First-principles data

Compound; Symmetry; System; Functional; Remark; Result; lab value
rhombohedral Ta4CN3; R-3m; -; DFT-PBEsol; -; DOS near E_F (about ±0.2 eV) 0.359 states/eV per atom; -
Co3Pd; Imm2; -2.4% biaxial strain in the (010) plane; DFT-PBEsol; -; "DOS near E_F (about ±0.2 eV) 0.892 states/eV per atom; average Fermi velocity 3.340 10⁵ m/s; spin polarization around the Fermi energy -69.56 %; max. atomic spin moment m_s 1.718 μ_B; E_strain 21.64 meV per atom; average in-plane normal stress (+ tensile, − compressive) -13.04 GPa"; -
tetragonal Sr3CuFe2O6; P4/mmm; -; DFT-PBE; -; E_form -1.87 eV per atom; -
trigonal Nb6CN2; P-31c; -; MACE-MPA-0 (machine-learned potential); -; E_form -0.74 eV per atom; -
trigonal BiGe2SbTe5; P3m1; -; DFT-r2SCAN; -; reciprocal of the direction-averaged inverse hole effective mass 0.075 m_0; -
rutile NbO2; P42/mnm; -; PW91; -; DOS near E_F (about ±0.2 eV) 0.537 states/eV per atom; -
SnCuO2; -; ultrathin sheet, -1.2% in-plane uniaxial strain perpendicular to the shortest lattice vector; PBE+D3(BJ); -; in-plane uniaxial stress (+ tensile, − compressive) -0.688 N/m; -
monoclinic TaNb3O8; C2/m; +2% uniaxial deformation along [100]; DFT-PBE; -; "a 10.13 Å; b lattice parameter 5.809 Å; c lattice constant 4.902 Å; mass density 6.762 g/cm^3; average nearest-neighbor distance 2.034 Å; min. O–1NN distance 2.023 Å"; -
tetragonal LaOF; P4/nmm; -3.6% uniaxial strain along [110], other dimensions held; DFT-PBE; -; computed energy band gap 4.59 eV; -
orthorhombic BP; Fmm2; -; GFN1-xTB (tight binding); -; average volume per atom 16.0 Å³/atom; BP (F-43m): volume = 11.77 Å³/atom (diffraction)
tetragonal CsAuBr3; I4/mmm; in the CsAuI3 lattice; DFT-PBE; doubtful; "mean electronic dielectric constant ε_∞ 4.147; polarization-averaged long-wavelength refractive index 2.036"; -
tetragonal Fe2Co3Ni3; P4mm; (110) in-plane biaxial strain of +3%; DFT-PBEsol; -; magnetic moment 1.50 Bohr magnetons per atom; -
monoclinic InGa2N3; Cm; -; WC; -; computed lowest direct bandgap 0.575 eV; -
hexagonal CoAg; P-6m2; -; DFT (LDA); -; magnetic moment 0.78 Bohr magnetons per atom; -
hexagonal LaMn2C; P6222; -; DFT-PBE; -; average volume per atom 15.2 Å³/atom; -
orthorhombic La4N2O3; Pnnm; -; DFT-PBE; -; m_e* 0.70 m_0; -
trigonal Co2Cu; P-3m1; -; MACE-MPA-0 (machine-learned potential); -; E_form 0.07 eV per atom; -
ice VIII (H2O); I41/amd; -; DFT-r2SCAN; doubtful: it includes the strain energy of another functional's geometry; ΔE relative to C2221 -35.94 meV per atom; -
Ni3GeSi2; P21/m; +2% biaxial strain in the (001) plane, other dimensions held; DFT-PBEsol; -; "average nearest-neighbor distance 2.366 Å; min. Ge–1NN distance 2.378 Å; longest center-to-vertex distance in the Ge coordination polyhedron 2.767 Å"; -
rhombohedral Ge2SSe; R-3m; under 4 GPa pressure; DFT-PBE; without LO-TO splitting; highest Γ-point phonon frequency 207 cm-1; -
hexagonal WZrRuN3; P-6; -; DFT-PBEsol; -; average volume per atom 11.1 Å³/atom; -
TiSSe; -; ultrathin sheet; LDA+SOC; -; DOS near E_F (about ±0.2 eV) 0.221 states/eV per atom; -
orthorhombic BaCaZr2O6; Amm2; -; rigid-ion Morse (force field); -; average volume per atom 14.4 Å³/atom; -
TiWCu4; F-43m; -; PET-OMat-S (machine-learned potential); -; E_form 0.18 eV per atom; -
trigonal Ta3NbS7Se; P3m1; (0001) in-plane biaxial strain of +3%; PBE+D3(BJ); doubtful; DOS near E_F (about ±0.4 eV) 0.681 states/eV per atom; -
33R-SiC; R3m; +1.6% uniaxial strain along [0001]; Tersoff (force field); -; "E_strain 4.387 meV per atom; uniaxial stress (tension positive) 8.632 GPa"; -
ZnO; F-43m; -1.5% biaxial strain in the (111) plane; DFT-HSE06; -; computed energy band gap 2.24 eV; unstrained ZnO (zinc blende, F-43m): band gap = 3.27 eV
monoclinic Al5BP6; Cm; -; DFT-r2SCAN; -; average volume per atom 18.9 Å³/atom; -
trigonal Hg4Ga4SSe7; P3m1; under 2 GPa pressure; rev-vdW-DF2; -; "mass density 7.248 g/cm^3; average nearest-neighbor distance 2.556 Å; Hg-site bond distance averaged over the first neighbor shell 2.694 Å"; -
trigonal SnSi2CGe2; P3m1; (0001) in-plane biaxial strain of +2%; DFT (LDA); -; average volume per atom 19.3 Å³/atom; -
Sc3InN4; R-3m; -3% biaxial strain in the (0001) plane, other dimensions held; DFT-PBEsol; -; m_e* 0.38 m_0; -
monoclinic Nb4AsP3; C2; (010) in-plane biaxial strain of +2.25%; DFT-PBE; -; "E_strain 17.70 meV per atom; average in-plane normal stress (+ tensile, − compressive) 7.482 GPa"; -